Simulation summary

compound & symmetry & system & theory & remark & result & measured \\
\hline
TiW2 & Fd-3m & neutral Ti-on-W antisite, 24-atom cell, Ti-rich & DFT (r2SCAN) & - & E$_f$ 0.08 eV & - \\
GaIn$_7$Se$_6$Te$_2$ & P3m1, no. 156 & V$_\text{In}^{0}$ center (site 6 of 7), 48-atom cell, chemical potentials of the pure elements & r²SCAN+rVV10 & - & E$_f$ 2.77 eV & - \\
paramelaconite (Cu$_4$O$_3$) & - & - & r²SCAN+rVV10 & - & electronic density of states near the Fermi level (within about 0.4 eV) 0.163 states/eV per atom; electron spin polarization in an energy window around E$_F$ -8.81 %; highest spin moment of any atom 0.627 μB & ordered moment 0.46 μB (for Cu, on Cu²⁺, the only magnetic site, by neutron diffraction, on a natural single crystal) \\
BaGePtSr(11$\bar{2}$0) surface & R3m, no. 160 & 11.0 Å thick film & mBEEF & doubtful: it includes the strain energy of another functional's geometry & surface energy 0.57 J/m² & - \\
Ge$_2$IrMo$_2$Ni & P$\bar{4}$m2, no. 115 & - & hybrid DFT (HSE06) & - & calculated bandgap 0.00 eV & - \\
MnPt2Ni5 & Pmmm & - & PBEsol+DMFT & - & maximum dynamically screened moment of a d shell in the paramagnetic state 3.532 μB; largest instantaneous d-shell moment m$_{inst}$ 3.704 μB & - \\
N$_7$Sc$_5$Y$_2$ & Immm, no. 71 & Pb$_\text{Y}$ center, 1 of 4 replaced & DFT (r2SCAN) & - & a-axis lattice constant 3.259 Å; b-axis lattice constant 4.632 Å; cell length c 23.01 Å; mean dopant–neighbour distance over the 6 closest atoms 2.427 Å; ΔV$_{atom}$/V$_{atom}$ 0.435 % & - \\
Fe$_5$PdPt$_4$ & C2/m, no. 12 & Pt$_\text{Fe}^{0}$ center (site 2 of 3), 30-atom cell, chemical potentials of the pure elements & DFT (LDA) & doubtful: it includes the strain energy of another functional's geometry & E$_f$ -0.10 eV & - \\
Hf$_2$IrO$_8$Ti & - & thin film exposing the (010) face, ~10 Å thick ({110} of the parent tetragonal lattice), outermost O replaced by Se & hybrid DFT (HSE06) & - & electron work function 5.88 eV & - \\
BaITe & C2/m, no. 12 & V$_\text{I}^{0}$ center, 30-atom cell, chemical potentials of the pure elements & DFT (PBEsol) & - & E$_f$ 2.31 eV & - \\
RhPt2Ga2 & P-3m1 & neutral Rh-on-Ga antisite, 45-atom cell & hybrid DFT (HSE06) & - & electronic density of states near the Fermi level (within about 0.4 eV) 0.248 states/eV per atom & - \\
CoCu$_3$NiPt$_3$ & C2, no. 5 & - & hybrid DFT (HSE06) & - & net spin moment 0.49 μ_B/atom & - \\
CCdN$_2$ & R$\bar{3}$m, no. 166 & - & r²SCAN+D3(BJ) & - & atomic volume 13.1 Å3/atom & volume 13.10 Å³/atom (diffraction) \\
ScAgTe2O8 & Cmmm & (010) surface, 10.7 Å film & DFT (r2SCAN) & - & EA 5.73 eV & - \\
InNOZn & Pca2$_1$, no. 29 & - & r²SCAN+D3(BJ)-ATM & - & formation energy per atom -0.85 eV/atom & - \\
full-Heusler Co$_2$FeGe & - & Ti$_\text{Co}$ center, 1 of 16 replaced & DFT (r2SCAN) & doubtful & ΔE$_{sub}$ 0.31 eV & - \\
Mn$_3$SiTa$_2$(10$\bar{1}$0) surface & P6$_3$/mmc, no. 194 & 8.3 Å thick film & DFT (r2SCAN) & - & electronic density of states near the Fermi level (within about 0.2 eV) 0.711 states/eV per atom; electron spin polarization in an energy window around E$_F$ -6.85 %; highest spin moment of any atom 3.905 μB & - \\
AsGa$_8$Sb$_7$ & Amm2, no. 38 & V$_\text{Sb}^{0}$ center (site 2 of 4), 32-atom cell, chemical potentials of the pure elements & r²SCAN-L & doubtful: it includes the strain energy of another functional's geometry & E$_f$ 2.80 eV & - \\
Ac$_2$Cu$_2$O$_2$SSe & Imma, no. 74 & - & DFT (r2SCAN) & - & harmonic average of the effective mass of holes over crystal directions 0.756 m_0; ΔH$_{mix}$ relative to AcCuOS (P4/nmm) and AcCuOSe (P4/nmm) -1.136 meV/atom & - \\
TiAg2Al9 & P4/mmm & Ga substituting for Al (site 4 of 4), 2.78% Ga & DFT (PBEsol) & - & electronic density of states near the Fermi level (within about 0.4 eV) 0.415 states/eV per atom & - \\
CaMg$_3$(10$\bar{1}$1) surface & P6$_3$/mmc, no. 194 & 3.9 Å thick film & DFT (r2SCAN) & - & mean nearest-neighbour (NN) spacing 3.109 Å; film thickness t from the outermost nuclear positions 2.673 Å; closest atom–atom distance 2.976 Å & - \\
Bi$_2$SnZr$_6$ & P$\bar{6}$2m, no. 189 & - & MACE-MPA-0 (machine-learned potential) & - & lowest zone-centre optic mode frequency (negative when imaginary) 60.89 cm⁻¹ & - \\
As$_4$In$_2$Sr$_3$ & C2/m, no. 12 & - & hybrid DFT (HSE06) & - & mean interatomic distance between strontium and its 5 nearest neighbouring atoms 3.165 Å & - \\
BaCoGa$_4$ & Pmma, no. 51 & Ga$_\text{Co}^{0}$ center, 24-atom supercell & hybrid DFT (HSE06) & - & electronic density of states near the Fermi level (within about 0.4 eV) 0.273 states/eV per atom & - \\